Simulation summary

Ta4C3N (space group Fmm2) (+3.38% shear strain between [100] and [010]) was studied in DFT-PBEsol, where its mean distance to the nearest neighbour equals 2.205 Å, its shortest distance from N to its first shell of neighbours equals 2.206 Å and its longest distance from N to its first shell of neighbours equals 2.273 Å. Within DFT (LDA), Na6ZnSn2 (space group C2/m) is found to have a volume of 26 Å³/atom. Measurements on it find a volume of 28.26 Å³/atom (293 K, diffraction). Within DFT-PBE, BaAl2ZrO6 (space group P4/mmm) is found to have a calculated band gap of 1.7 eV. Cs2GeCl3I3 (space group R3m) was studied in SevenNet-l3i5+D3(BJ) (machine-learned potential) (remark: without LO-TO splitting), where its highest zone-center phonon frequency equals 282 cm-1. CeO2 (space group I41/amd) was studied in DFT-PBEsol (remark: doubtful), where its mean distance to the nearest neighbour equals 2.223 Å, its lattice constant a equals 4.264 Å and its shortest distance from Ce to another atom equals 2.223 Å. Co8SiGe3 (space group P-6m2) was studied in LAK, where its calculated band gap equals 0.0 eV. BaCaZr2O6 (space group Amm2) was studied in DFT (LDA), where its density equals 5.388 g/cm³, its mean distance to the nearest neighbour equals 2.134 Å, its lattice constant a equals 8.205 Å, its lattice constant b equals 5.795 Å, its lattice constant c equals 5.909 Å and its mean distance from the Ca site to its 11 nearest neighbours equals 2.852 Å. NiCu2Ti (space group F-43m) was studied in DFT-PBEsol, where its volume equals 12 Å³/atom.